Compound; Space group; System; Method; Result; measured
ZrSiTe; P4/nmm, No. 129; -; DFT-PBEsol; incompressibility 72 GPa; bulk modulus 40.9 GPa (single crystal, high-pressure single-crystal X-ray diffraction)
Y2Ca3Si3O12; I41/acd, No. 142; -; an estimate of Ce³⁺'s light (r²SCAN+U ΔSCF and a learned potential's force constants); "estimated Stokes shift of the Ce³⁺ emission 0.35 eV; predicted full width at half maximum of each of the two Ce³⁺ emission sub-bands at 300 K 254 meV"; -
BiIr4W; I4/mmm, No. 139; -; DFT-r2SCAN; "weighted surface energy of the Wulff shape 0.47 J/m2; percentage of total facet area from the dominant form in the equilibrium morphology 85 %; flatness of the Wulff construction 11.85; crystal elongation from the Wulff construction 1; equilibrium crystal shape (ECS) sphericity Ψ 0.41"; -
GeS2; I-42d; neutral S vacancy; r²SCAN with the RPA's correction; S vacancy formation energy with RPA correction 1.89 eV; -
W9O25; P2/m, No. 10; -; DFT-HSE06; calculated band gap E_g 0.00 eV; -
K4Na2(O2)3; Pbca; -; HSE06+D3; volume 16.1 Å³ per atom; -
Na2P3H; P-1, No. 2; -; DFT-r2SCAN; "calculated density 1.91 g cm⁻³; energy above the convex hull of competing phases 73 meV per atom; cohesive energy 2.77 eV per atom"; -
GaSbO4; I41md, No. 109; (100)-oriented surface; band alignment in G0W0 (on r²SCAN's bands); "quasiparticle ionisation energy (IE) from G_0W_0 9.66 eV; depth of the G0W0 conduction band minimum below the vacuum level at the most stable surface 6.16 eV"; -
Sn2ZnNiYb2; Pmc21, No. 26; -; DFT-r2SCAN; incompressibility 70 GPa; -
Cs2Cd3TeS3; Pna21; Na on Cd's site; the study of a defect (r²SCAN+rVV10, against HSE06's band edges, with one trapped carrier's self-interaction removed); defect formation energy at mid-gap under the most favorable growth conditions 0.09 eV; -
Sc2BeGeS6; P21/c, No. 14; -; DFT-r2SCAN; "rigidity modulus 23 GPa; Young's modulus 58 GPa"; -
GaHgS2Cl; I-42d, No. 122; -; G0W0 from r²SCAN; calculated E_g (G0W0) 2.86 eV; -
aeschynite-type WFeYO6; -; u: Fe 0 W 0; r²SCAN+U with 0 eV on Fe and 0 eV on W; "OER overpotential 0.74 V; ΔG_O* − ΔG_OH* 1.97 eV; OH adsorption free energy 0.34 eV"; -
Ca4SiTe2; Pnma, No. 62; (103)-oriented surface; DFT-r2SCAN; surface energy σ 0.50 J/m2; -
LaThGeSi3; Imm2; (112) surface; RPBE; ΔE_ads of undissociated N2 at the RPBE level -0.12 eV; -
La2IrI2; P-3m1; (0001) surface, slab: large; RPBE; "DFT-RPBE adsorption energy E_ads of H -0.19 eV; CO adsorption energy (RPBE) -0.01 eV; RPBE adsorption energy of H relative to that of CO -0.18 eV"; -
BaSiN2; Cmce, No. 64; -; DFT-HSE06; calculated band gap E_g 4.14 eV; band gap 4.1 eV (powder, diffuse reflectance)
Al7LiAs6S2; Pbam, No. 55; Ge_As; r²SCAN+rVV10, against HSE06's band edges; "depth ΔE of the deepest defect level from the closer of E_c and E_v 0.45 eV; dopant acceptor ionisation energy from the valence-band edge 0.45 eV"; -
MgBe2P2O8; R3, No. 146; -; DFT-r2SCAN; incompressibility 95 GPa; -
ThNi5; P6/mmm; -; DFT-r2SCAN; "maximum atomic magnetic moment μ_max 0.40 Bohr magnetons; magnetisation μ_0M 0.19 T; magnitude of the spin polarisation P at the Fermi energy 49 %; energy of the lowest non-ferromagnetic order relative to the ferromagnetic state 16 meV per magnetic atom"; -
Ti4Cu3Na5O12; C2/m, No. 12; -; DFT-r2SCAN; net magnetization 0.00 Bohr magnetons per atom; -
Ni4GeSi7; P-43m, No. 215; -; DFT-r2SCAN; incompressibility 156 GPa; -
Mo12Mg7Rb2O32; P-3m1, No. 164; -; DFT-r2SCAN; "rigidity modulus 39 GPa; Young's modulus 107 GPa"; -
RhLa5Sb4; P4/nmm, No. 129; -; r²SCAN+rVV10; formation energy -1.24 eV per atom; -